DFT results

When CoSi2 (Fm-3m) at ambient pressure is measured, a = 5.365 Å. When CoSi2 (cubic, Fm-3m) at ambient pressure is measured, the density is 4.9 g/cm³ (298 K). When fluorite-type CoSi2 [#225] (at 6 GPa) is calculated with DFT-r2SCAN, the length of lattice vector a is 5.264 Å, the crystallographic density Dx is 5.242 g/cm³, the average nearest-neighbor distance is 2.279 Å, the distance from cobalt to the closest atom in its first coordination shell is 2.279 Å, the largest Co–ligand distance in the first coordination shell is 2.279 Å and the volumetric change is -2.787 %.
We ran DFT-PBE on hafnium zirconium titanium silicide (HfZr2TiSi4) [#6] (-3% biaxial strain parallel to (001), zero out-of-plane strain) and found that its elastic strain energy is 36.30 meV per atom and its average in-plane stress (tensile positive) is -12.19 GPa.
When Ag4CuInSn2 [Pm] (-3% biaxial strain in the (010) plane) is calculated with DFT-PBE, the near-Fermi-level density of states (DOS, window half-width ≈ 0.2 eV) is 0.329 states/eV per atom and the average in-plane stress (tensile positive) is -1.969 GPa.
We ran DFT-PBEsol on barium scandium tantalum oxide (Ba2ScTaO6) [#25] (-3% biaxial strain parallel to (010), zero out-of-plane strain) and found that its elastic strain energy is 36.42 meV per atom and its average in-plane stress (tensile positive) is -15.05 GPa.
When SbTaC2 [P3m1] is calculated with optB88-vdW, the near-Fermi-level density of states (DOS, window half-width ≈ 0.2 eV) is 0.437 states/eV per atom.
We ran GW (G0W0@PBE) on cubic Rb2S and found that its calculated smallest valence-to-conduction band gap at the same k-point is 4.089 eV.
When potassium sodium telluride (KNaTe) [#62] (with the lattice vectors of KNaSe) is calculated with DFT-PBEsol, the calculated smallest valence-to-conduction band gap at the same k-point is 2.672 eV.
We ran PET-OMAD-S (machine-learned potential) on GeSi6C7 [R3m] (+0.5% uniaxial strain along [11-20]) and found that its elastic strain energy is 0.327 meV per atom and its σ (uniaxial, tension positive) is 2.041 GPa.